HfZrO4 (C2/m); DFT (PBEsol); V/N 14.1 Å3/atom
Cu3 Ni1 (Pmmm, orthorhombic); AM05; calculated band gap 0.00 eV [lab value: Cu0.75Ni0.25 (alloy, Fm-3m): band gap 0 eV (metallic, no gap)]
InGaAl2P4 (Cm); DFT (PBEsol); V/N 21.5 Å3/atom
Mo3 Re1 S4 Se4 (Pm, monoclinic), +2.4% biaxial (001) strain at constant perpendicular cell length; r2SCAN+D3(BJ); average nearest-neighbour interatomic distance 2.441 angstrom; shortest Mo–X distance (X in the first shell) 2.398 angstrom; longest Mo bond length in the first coordination shell 2.579 angstrom
anti-NiAs-type NbN; PET-OMat-S (machine-learned potential); Debye characteristic temperature from elastic data 699.8 K [lab value: NbN (hexagonal epsilon-NbN, P63/mmc): Debye temperature 738 K (ceramic, 300 K, from elastic constants, ultrasonic interferometry)]
ordered Si₀.₅Ge₀.₅ (P6₃mc, hexagonal), -4.5% (0001) biaxial strain; DFT-LDA; lowest q = 0 optical phonon frequency ν_opt (minus sign if imaginary) 52.44 1/cm
wurtzite GaN (P63mc), +3% biaxial strain in the (11-20) plane, other dimensions held; HSE06@PBE; calculated band gap 2.33 eV [lab value: unstrained GaN (P63mc): band gap 3.4 eV (bulk)]
Ag1 Al1 Co1 (I4mm, tetragonal); rev-vdW-DF2; V/N 13.9 Å3/atom
Ga1 In2 P3 (P3m1, trigonal), in the unit cell of In₂GaAs₃; r2SCAN meta-GGA; calculated direct gap Eg,dir 0.428 eV
N2 Si1 Zn1 (P3m1, trigonal), +2.25% biaxial (0001) strain at constant perpendicular cell length; DFT (PBEsol); elastic strain energy 13.62 meV atom⁻¹; mean biaxial stress (tension positive) 9.000 GPa
C1 Hf1 N1 Ti1 (Pm, monoclinic); r2SCAN meta-GGA; V/N 11.0 Å3/atom
SnCP2H5I3 (Amm2); r2SCAN meta-GGA; V/N 26.1 Å3/atom
Hf1 O6 Pb2 Ti1 (Pmm2, orthorhombic), -0.8% (001) biaxial strain; DFT (PBE) (remark: doubtful); hole effective mass mh* harmonically averaged over directions 0.548 m₀
Al2 Cu1 (I4/mmm, tetragonal); AM05; calculated band gap 0.00 eV [lab value: Al2 Cu1 (Al2 Cu1 type, I4/mcm): band gap 0 eV (a metal, no gap)]
diaboleite (H₄Pb₂CuO₄Cl₂), -1% (001) biaxial strain; DFT (PBEsol) (remark: doubtful); maximum spin magnetic moment on a single atom 0.602 Bohr magnetons; elastic strain energy 1.144 meV atom⁻¹
Mn1 Te2 Zn1 (P-3m1, trigonal); HSE06 hybrid DFT (remark: not the ground state); net spin moment 1.24 μ_B/atom
Cr1 Se4 Ta1, atomically thin sheet, +1.6% uniaxial strain along the shortest lattice vector; optB88-vdW; net spin moment 0.44 μ_B/atom
MoReSe4, sheet; DFT (PBEsol); work function Φ 4.32 eV
Co1 Cu1 Ti2 (P4/mmm, tetragonal); PET-OMat-S (machine-learned potential); lowest q = 0 optical phonon frequency ν_opt (minus sign if imaginary) 104.2 1/cm
Li4 Nb1 O4 (I4/m, tetragonal), +3% (001) biaxial strain; DFT (PBEsol); V/N 10.9 Å3/atom
Ge1 Hf1 O8 Si2 (I-4m2, tetragonal), -1% (001) biaxial strain; PBE0; calculated band gap 4.12 eV
Cu4 Ru1 (R-3m, rhombohedral); PET-OMat-S (machine-learned potential); VRH shear modulus G 64.37 GPa; VRH-averaged elastic modulus E 170.8 GPa; elastic stiffness c11 280.2 GPa; elastic stiffness c12 129.0 GPa; elastic stiffness c13 97.65 GPa; elastic stiffness c33 269.3 GPa
PrPt4In (F-43m), +1% biaxial strain in the (001) plane; DFT (PBEsol); net spin moment 0.33 μ_B/atom
ilmenite-type MnSnO₃, +1.5% (0001) biaxial strain; DFT-LDA; net spin moment 0.00 μ_B/atom